Simulation summary

Q: What does rVV10 give for YBrCl2 (space group P1)?
A: The energy of formation is -2.40 eV/atom.

Task: estimate the rev-vdW-DF2 result for SiC (space group Cmmm) (at p = 3 GPa) (remark: doubtful: the k-mesh, or the interpolation on it, may be too coarse; without LO-TO splitting).
Answer: top optical phonon 1428 cm-1
In experiments on SiC (3-layer polytype, F-43m) at ambient pressure, the highest zone-centre phonon is 795 cm⁻¹ (Raman).

Task: estimate the r2SCAN meta-GGA result for LaCuZn₂Al (space group Imm2).
Answer: volume 19.1 Å³/atom

Q: What does AM05 give for ordered LiTa₀.₅Nb₀.₅O₃ (space group Amm2) (remark: without LO-TO splitting)?
A: The top optical phonon is 878 cm-1.